Simulation summary

r²SCAN+rVV10 run on Zn₂Sn₂SbP₃ (C2) finished: phonon cut-off frequency ν_max = 347 cm⁻¹, zone-center wavenumber νLO of the highest longitudinal mode = 347 cm⁻¹, average phonon frequency = 195 cm⁻¹, Debye characteristic temperature from the first moment of the phonon spectrum = 374 K, largest phonon DOS gap = 81 cm⁻¹, E_ZPE = 36.3 meV per atom
DFT (r2SCAN) run on LaHfSbO₆ (P312) finished: phonon cut-off frequency ν_max = 683 cm⁻¹, zone-center wavenumber νLO of the highest longitudinal mode = 683 cm⁻¹, average phonon frequency = 347 cm⁻¹, Debye characteristic temperature from the first moment of the phonon spectrum = 665 K, largest phonon DOS gap = 56 cm⁻¹, E_ZPE = 64.5 meV per atom
r²SCAN+rVV10 run on Rb2CuVS4 (Fddd) finished: phonon cut-off frequency ν_max = 498 cm⁻¹, zone-center wavenumber νLO of the highest longitudinal mode = 498 cm⁻¹, average phonon frequency = 194 cm⁻¹, Debye characteristic temperature from the first moment of the phonon spectrum = 373 K, largest phonon DOS gap = 101 cm⁻¹, E_ZPE = 36.2 meV per atom
r²SCAN+U run on CuZnCoF₆ (C2/c) finished: phonon cut-off frequency ν_max = 523 cm⁻¹, zone-center wavenumber νLO of the highest longitudinal mode = 523 cm⁻¹, average phonon frequency = 264 cm⁻¹, Debye characteristic temperature from the first moment of the phonon spectrum = 506 K, largest phonon DOS gap = 0 cm⁻¹, E_ZPE = 49.0 meV per atom
DFT (r2SCAN) run on Pd₅B₂ (C2/c) finished: phonon cut-off frequency ν_max = 545 cm⁻¹, average phonon frequency = 217 cm⁻¹, Debye characteristic temperature from the first moment of the phonon spectrum = 417 K, largest phonon DOS gap = 21 cm⁻¹, E_ZPE = 40.4 meV per atom, specific heat cv at 298 K = 0.281 J/(g K)
r²SCAN+rVV10 run on In₂Te₃ (Imm2) finished: phonon cut-off frequency ν_max = 197 cm⁻¹, zone-center wavenumber νLO of the highest longitudinal mode = 197 cm⁻¹, average phonon frequency = 104 cm⁻¹, Debye characteristic temperature from the first moment of the phonon spectrum = 199 K, largest phonon DOS gap = 24 cm⁻¹, E_ZPE = 19.3 meV per atom [experiment: In2Te3 (α, F-43m): Debye temperature 159 K (polycrystal, from elastic constants, sound velocities)]
r²SCAN+U run on CuCoPdO₄ (Imma) finished: phonon cut-off frequency ν_max = 640 cm⁻¹, zone-center wavenumber νLO of the highest longitudinal mode = 629 cm⁻¹, average phonon frequency = 388 cm⁻¹, Debye characteristic temperature from the first moment of the phonon spectrum = 745 K, largest phonon DOS gap = 12 cm⁻¹, E_ZPE = 72.2 meV per atom
DFT (r2SCAN) run on La₂OSeF₂ (P6₃/m) finished: phonon cut-off frequency ν_max = 495 cm⁻¹, average phonon frequency = 211 cm⁻¹, Debye characteristic temperature from the first moment of the phonon spectrum = 405 K, largest phonon DOS gap = 0 cm⁻¹, E_ZPE = 39.3 meV per atom, specific heat cv at 298 K = 0.329 J/(g K)
DFT (r2SCAN) run on CsB₃H₈ (Cmcm) finished: phonon cut-off frequency ν_max = 2567 cm⁻¹, zone-center wavenumber νLO of the highest longitudinal mode = 2567 cm⁻¹, average phonon frequency = 1043 cm⁻¹, Debye characteristic temperature from the first moment of the phonon spectrum = 2001 K, largest phonon DOS gap = 799 cm⁻¹, E_ZPE = 194.0 meV per atom
r²SCAN+rVV10 run on Ta₂Se (P4/nmm) finished: phonon cut-off frequency ν_max = 217 cm⁻¹, average phonon frequency = 145 cm⁻¹, Debye characteristic temperature from the first moment of the phonon spectrum = 279 K, largest phonon DOS gap = 0 cm⁻¹, E_ZPE = 27.0 meV per atom, specific heat cv at 298 K = 0.162 J/(g K) [experiment: Debye temperature 271 K (layered tetragonal, tP6, ceramic, calorimetric, heat capacity)]
DFT (r2SCAN) run on CuGa₃P₂Se₂ (P4̄m2) finished: phonon cut-off frequency ν_max = 391 cm⁻¹, zone-center wavenumber νLO of the highest longitudinal mode = 383 cm⁻¹, average phonon frequency = 203 cm⁻¹, Debye characteristic temperature from the first moment of the phonon spectrum = 389 K, largest phonon DOS gap = 63 cm⁻¹, E_ZPE = 37.7 meV per atom
r²SCAN+U run on V₃O₂F₅ (Immm) finished: phonon cut-off frequency ν_max = 742 cm⁻¹, zone-center wavenumber νLO of the highest longitudinal mode = 738 cm⁻¹, average phonon frequency = 344 cm⁻¹, Debye characteristic temperature from the first moment of the phonon spectrum = 660 K, largest phonon DOS gap = 0 cm⁻¹, E_ZPE = 63.9 meV per atom
r²SCAN+U run on BaMn(PO₄)₂ (C2/m) finished: phonon cut-off frequency ν_max = 1183 cm⁻¹, zone-center wavenumber νLO of the highest longitudinal mode = 1171 cm⁻¹, average phonon frequency = 484 cm⁻¹, Debye characteristic temperature from the first moment of the phonon spectrum = 929 K, largest phonon DOS gap = 193 cm⁻¹, E_ZPE = 90.0 meV per atom
DFT (r2SCAN) run on InTaS₂ (P6̄m2) finished: phonon cut-off frequency ν_max = 396 cm⁻¹, average phonon frequency = 207 cm⁻¹, Debye characteristic temperature from the first moment of the phonon spectrum = 397 K, largest phonon DOS gap = 104 cm⁻¹, E_ZPE = 38.5 meV per atom, specific heat cv at 298 K = 0.249 J/(g K)
DFT (r2SCAN) run on Sr₃CoON₂ (P4/mmm) finished: phonon cut-off frequency ν_max = 798 cm⁻¹, zone-center wavenumber νLO of the highest longitudinal mode = 788 cm⁻¹, average phonon frequency = 245 cm⁻¹, Debye characteristic temperature from the first moment of the phonon spectrum = 469 K, largest phonon DOS gap = 252 cm⁻¹, E_ZPE = 45.5 meV per atom
DFT (r2SCAN) run on Y₂O₂(O₂) (C2/m) finished: phonon cut-off frequency ν_max = 897 cm⁻¹, average phonon frequency = 344 cm⁻¹, Debye characteristic temperature from the first moment of the phonon spectrum = 661 K, largest phonon DOS gap = 291 cm⁻¹, E_ZPE = 64.1 meV per atom, specific heat cv at 298 K = 0.486 J/(g K)